Computed values

LaNi₂Ge₂ [I4/mmm] by LDA -> mean atomic volume 16.6 Å³/atom
Nb₃WO₈ [P2/m], -1% biaxial strain in the (001) plane by GGA-PBE -> density of states N(E) averaged over approximately EF ± 0.4 eV 0.438 states/eV per atom, strain energy per atom 2.062 meV/atom, ⟨σ∥⟩ (tension positive) -2.810 GPa
PtPdSi2 [Pmn21], +1.6% biaxial strain in the (100) plane by GGA-PBE -> mean atomic volume 15.5 Å³/atom
Bi2Os2O7 [Fd-3m], +0.75% biaxial strain in the (001) plane by HSE -> calculated electronic band gap 0.00 eV
hexagonal chromium disilicide, -1.2% uniaxial strain along [0001] by r²SCAN -> lattice parameter a 4.378 Å, cell length c 6.241 Å, theoretical density 5.202 g/cm3, ⟨dNN⟩ 2.433 Å, shortest Si nearest-neighbour distance 2.432 Å, longest center-to-vertex distance in the Si coordination polyhedron 2.531 Å; vs measured: unstrained CrSi2 (C40, P6222): density 4910 kg/m³; unstrained CrSi2 (γ hP9, P6222): a = 4.42 Å
GaAl₂B₃N₆ [Cm], +0.75% uniaxial strain along [010] by vdW-DF-C09 -> mean atomic volume 9.0 Å³/atom
Mg2ZnO3 [P-3m1], +1.6% uniaxial strain along [1-100] by GGA-PBE -> mean atomic volume 9.9 Å³/atom
AlBNSb [P6̄m2] by PET-OMAD-S+D3(BJ) (machine-learned potential) -> arithmetic mean of the Voigt and Reuss shear moduli 22.52 GPa, Hill-averaged Young's modulus 62.75 GPa, single-crystal elastic constant C11 304.5 GPa, single-crystal elastic constant C12 188.8 GPa, single-crystal elastic constant C13 62.05 GPa, single-crystal elastic constant C33 53.49 GPa
Cs₃AgO [P6₃/mmc], -1% biaxial strain in the (10-10) plane by GGA-PBEsol (remark: doubtful) -> electron effective mass m* 0.56 m0
Mg2Pb [Fm-3m], at 2 GPa by r²SCAN -> mean atomic volume 25.3 Å³/atom; vs measured: Mg2Pb (Fm-3m) at ambient pressure: volume 26.38 Å³/atom (293 K, diffraction)
half-Heusler titanium cobalt antimonide [F4̄3m] by LDA+U+SOC -> harmonic mean of the directional hole effective masses 0.815 m0; vs measured: hole mass 1.9 m_e (half-Heusler C1b, single crystal, heavy holes, ARPES)
GaAl₂P₃ [P3m1], -2.4% biaxial strain in the (0001) plane by GFN1-xTB (tight binding) -> strain energy per atom 12.20 meV/atom, ⟨σ∥⟩ (tension positive) -3.988 GPa
BaFe₂S₄ [I4/m], -1% uniaxial strain along [001] by LDA (remark: doubtful: the average over energy may be far from the value at the Fermi level itself, and can even change the other way) -> density of states N(E) averaged over approximately EF ± 0.2 eV 0.607 states/eV per atom
KCo2Hg9 [P6/mmm], -2% uniaxial strain along [1-100] by GGA-PBE -> calculated electronic band gap 0.00 eV
Ge₂Si₃ [R3m], +2.4% biaxial strain in the (0001) plane, other dimensions held by MACE-MPA-0 (machine-learned potential) -> strain energy per atom 14.58 meV/atom, ⟨σ∥⟩ (tension positive) 4.268 GPa
SrPbO₃ (strontium metaplumbate) [Cmcm] by r²SCAN (remark: doubtful: it includes the strain energy of another functional's geometry) -> ΔEf -1.94 eV per atom; vs measured: SrPbO3 (Pnma): formation enthalpy -949.4 kJ/mol (powder, 298.15 K, isoperibol solution calorimetry in 6M HCl)
CdI2, sheet by HSE -> calculated smallest valence-to-conduction band gap at the same k-point 3.740 eV
W2GeSi3 [Amm2], +3% biaxial strain in the (100) plane by GGA-PBE -> mean atomic volume 14.8 Å³/atom
RuCoIrSi₆ [I4mm] by GGA-PBE -> mean atomic volume 14.5 Å³/atom
hexagonal titanium diboride, at 8 GPa by GGA-PBE -> density of states N(E) averaged over approximately EF ± 0.2 eV 0.127 states/eV per atom
AgNi3Al4 [P4/mmm] by GGA-PBEsol -> mean atomic volume 12.8 Å³/atom
VPtS4 [C2/m] by optB88-vdW -> net magnetization 0.18 μB/atom
Ge2SbGaTe5 [P3m1], +1% biaxial strain in the (0001) plane by rev-vdW-DF2 -> mean atomic volume 28.6 Å³/atom
TiWSe₅ [I4mm], on the lattice of HfWSe5 by GGA-PBEsol -> density of states N(E) averaged over approximately EF ± 0.2 eV 0.667 states/eV per atom